First-principles data

1. PbCaFeTaO6 (space group F-43m, No. 216), at 9 GPa: GGA-PBE (remark: doubtful) volume per atom 11 Å³ per atom
2. Cs2Pb2Cl3Br3 (space group Cm, No. 8), +0.8% biaxial strain in the (100) plane: PET-OMAD-S+D3(BJ) (machine-learned potential) strain energy 0.397 meV per atom, mean in-plane stress (negative in compression) 0.222 GPa
3. Mn2CuAl (space group Pmmm, No. 47), +1.5% shear strain between [010] and [100]: GGA-PBEsol magnetic moment per atom 1.4 Bohr magnetons per atom
4. YCr3Fe4O12 (space group C2/m, No. 12): r²SCAN magnetic moment per atom 0.1 Bohr magnetons per atom
5. LiNiGa (space group P-62m, No. 189): MS2 (remark: doubtful: it includes the strain energy of another functional's geometry) formation energy -0.2 eV atom⁻¹
6. Sn7Ge (space group P-43m, No. 215), +1.5% biaxial strain in the (110) plane: DFT-LDA volume per atom 33 Å³ per atom
7. HgCd3S2Se2 (space group P3m1), +2% biaxial strain in the (0001) plane, other dimensions held: r²SCAN theoretical Eg 0.6 eV
8. Ga5AlN6 (space group Cm, No. 8), +1.6% biaxial strain in the (001) plane: GGA-PBEsol a-axis length 11.87 angstrom, cell parameter along the b axis 3.221 angstrom, c 7.447 angstrom, theoretical density 5.564 g cm⁻³, mean nearest-neighbor separation 1.937 angstrom, shortest Al–neighbor distance in the first coordination shell 1.911 angstrom
9. TiCrC2 (space group R-3m), +0.8% biaxial strain in the (0001) plane: GGA-PBEsol strain perpendicular to the (0001) plane -0.499 %
10. Eu4Ir7As6 (space group Im-3m, No. 229): PBE+U magnetic moment per atom 1.6 Bohr magnetons per atom
11. ZrTa5C6 (space group P-3m1, No. 164), -3% biaxial strain in the (0001) plane: GGA-PBE theoretical Eg 0.0 eV
12. wurtzite CdTe (space group P63mc, No. 186): HSE theoretical minimum direct energy gap 1.599 eV; vs observed: CdTe (P63mc): band gap = 1.47 eV (film, UV-Vis absorption)
13. Cu2ZnSiO4 (space group P-3m1): RPBE (remark: doubtful: the run may have ended in a false, metastable or unconverged electronic or spin state) magnetic moment per atom 0.0 Bohr magnetons per atom
14. MgCdZnO3 (space group P3m1), +1% biaxial strain in the (0001) plane, other dimensions held: r²SCAN (remark: without LO-TO splitting) highest Γ-point phonon frequency 617 cm⁻¹
15. InAlCdO4 (space group R3m, No. 160): SevenNet-0 (machine-learned potential) (remark: without LO-TO splitting) highest Γ-point phonon frequency 615 cm⁻¹
16. NaO4I (space group I41/a, No. 88), -2.4% uniaxial strain along [110]: DFT-LDA theoretical minimum direct energy gap 1.753 eV